* In2GaAlN4 [Pm, #6]: HSE06@PBE calculated direct gap Eg,dir 1.836 eV
* 1T-HfSe2 [P-3m1, #164], -1.6% biaxial strain in the (0001) plane: PBE+D3(BJ) (remark: doubtful: the gap is so narrow that the bands may be crossed or inverted) calculated direct gap Eg,dir 1.149 eV [measured: unstrained HfSe2 (1T, P-3m1): smallest direct gap 2.02 eV (reflectivity)]
* PbGeSiO6 [P2], on the lattice of SnGeSiO6: AM05 calculated direct gap Eg,dir 1.644 eV
* YAlN2 [C2/m, #12]: PW91 calculated direct gap Eg,dir 2.080 eV
* Sn2ZrTiO6 [P4mm, #99]: B3LYP calculated direct gap Eg,dir 4.005 eV
* Tl2CO3 [C2/m]: HSE06@PBE calculated direct gap Eg,dir 3.737 eV
* Ga2AlBN4 [Cm], at 1.5 GPa: DFT-HSE06 calculated direct gap Eg,dir 3.079 eV
* CaMgZn4As4 [P2/m], +2.25% shear strain between [100] and [010]: DFT-HSE06 calculated direct gap Eg,dir 0.918 eV
* monoclinic ZrO2, +3% biaxial strain in the (001) plane, other dimensions held: HSE06@PBE calculated direct gap Eg,dir 5.569 eV [measured: unstrained ZrO2 (monoclinic, P21/c): smallest direct gap 5.3 eV (electron energy loss spectroscopy)]
* BaSrHf2O6 [Fm-3m, #225], +3% biaxial strain in the (001) plane, other dimensions held: HSE06@PBE calculated direct gap Eg,dir 5.223 eV
* BaPbZr2O6 [Pmm2, #25], +1.5% uniaxial strain along [001]: vdW-DF calculated direct gap Eg,dir 3.464 eV
* ScAl2N3 [Cm, #8]: DFT-PBEsol calculated direct gap Eg,dir 3.457 eV